DFT results

C12H12S4 (P21/c), at 2 GPa by rVV10 (remark: doubtful: the cell isn't fully relaxed; without LO-TO splitting) => highest optical phonon frequency at Γ 3041 cm^-1
C7H7ClO4 (P-1), at 0.5 GPa by rVV10 (remark: without LO-TO splitting) => highest optical phonon frequency at Γ 3439 cm^-1
silver silicide Ag<sub>6</sub>Si (P4/mmm) by DFT-PBEsol (remark: without LO-TO splitting) => highest optical phonon frequency at Γ 284 cm^-1
C6H22Br4N2Sn (P-1), at 2 GPa by PET-MAD-S 1.6+D3(BJ) (machine-learned potential) (remark: without LO-TO splitting) => highest optical phonon frequency at Γ 3208 cm^-1
yttrium indium aluminum oxide YInAl<sub>2</sub>O<sub>6</sub> (Cm) by DFT-PBEsol (remark: without LO-TO splitting) => highest optical phonon frequency at Γ 794 cm^-1
vanadium cobalt nitride V<sub>3</sub>CoN<sub>2</sub> (P6<sub>3</sub>/mmc) by SevenNet-0 (machine-learned potential) (remark: without LO-TO splitting) => highest optical phonon frequency at Γ 505 cm^-1
HgCd<sub>5</sub>S<sub>2</sub>Te<sub>4</sub> (P3m1) by PET-OMat-S (machine-learned potential) (remark: without LO-TO splitting) => highest optical phonon frequency at Γ 256 cm^-1
antifluorite Mg<sub>2</sub>Si, +2.4% axial strain along [111] at fixed cross-section by DFT-PBEsol (remark: without LO-TO splitting) => highest optical phonon frequency at Γ 279 cm^-1 [measured: unstrained Mg2Si (Fm-3m): highest zone-centre phonon 267 cm⁻¹ (at 300 K)]
C<sub>14</sub>H<sub>30</sub>Cl<sub>2</sub>N<sub>4</sub>O<sub>8</sub> (P1), external pressure of 1 GPa by rVV10 (remark: without LO-TO splitting) => highest optical phonon frequency at Γ 3362 cm^-1
intermetallic Co<sub>5</sub>Ni<sub>3</sub>Ag<sub>2</sub> (Amm2) by SevenNet-l3i5 (machine-learned potential) (remark: without LO-TO splitting) => highest optical phonon frequency at Γ 297 cm^-1
CaZnCdWO<sub>6</sub> (R3) by MACE-MPA-0 (machine-learned potential) (remark: without LO-TO splitting) => highest optical phonon frequency at Γ 782 cm^-1
MoSiC2 (P-4m2), at 5 GPa by DFT (r2SCAN) (remark: without LO-TO splitting) => highest optical phonon frequency at Γ 722 cm^-1
intermetallic V<sub>3</sub>Pd<sub>2</sub>Pt (P4/mmm) by hybrid DFT (HSE06) (remark: without LO-TO splitting) => highest optical phonon frequency at Γ 294 cm^-1
CdSiS (P3m1) by r²SCAN+rVV10 (remark: without LO-TO splitting) => highest optical phonon frequency at Γ 520 cm^-1
BAl<sub>4</sub>P<sub>4</sub>As (I-4) by DFT-PBEsol (remark: without LO-TO splitting) => highest optical phonon frequency at Γ 629 cm^-1
C<sub>2</sub>H<sub>6</sub>Br<sub>2</sub>SSe (P2<sub>1</sub>/c), external pressure of 1.5 GPa by rVV10 (remark: without LO-TO splitting) => highest optical phonon frequency at Γ 3100 cm^-1
intermetallic CoAgCu<sub>5</sub> (R3m) by EAM (force field) (remark: without LO-TO splitting) => highest optical phonon frequency at Γ 278 cm^-1
Ba2TaTiO6 (P4/mmm) by MACE-MPA-0 (machine-learned potential) (remark: without LO-TO splitting) => highest optical phonon frequency at Γ 485 cm^-1
NbRuIrCu (Pmmm) by vdW-DF (remark: without LO-TO splitting) => highest optical phonon frequency at Γ 212 cm^-1
intermetallic CaAg<sub>6</sub>Pb<sub>2</sub> (P4/mmm) by DFT-PBEsol (remark: without LO-TO splitting) => highest optical phonon frequency at Γ 161 cm^-1
TiSiO<sub>4</sub> (Cmmm) by SevenNet-l3i5 (machine-learned potential) (remark: without LO-TO splitting) => highest optical phonon frequency at Γ 794 cm^-1
ordered CdSe<sub>0.25</sub>S<sub>0.25</sub>Te<sub>0.5</sub> (Aem2) by DFT-PBEsol (remark: without LO-TO splitting) => highest optical phonon frequency at Γ 262 cm^-1
intermetallic ScPd<sub>8</sub> (I4/mmm) by DFT-PBEsol (remark: without LO-TO splitting) => highest optical phonon frequency at Γ 224 cm^-1
titanium manganese indium carbide TiMnInC (P6<sub>3</sub>mc) by DFT-PBEsol (remark: without LO-TO splitting) => highest optical phonon frequency at Γ 702 cm^-1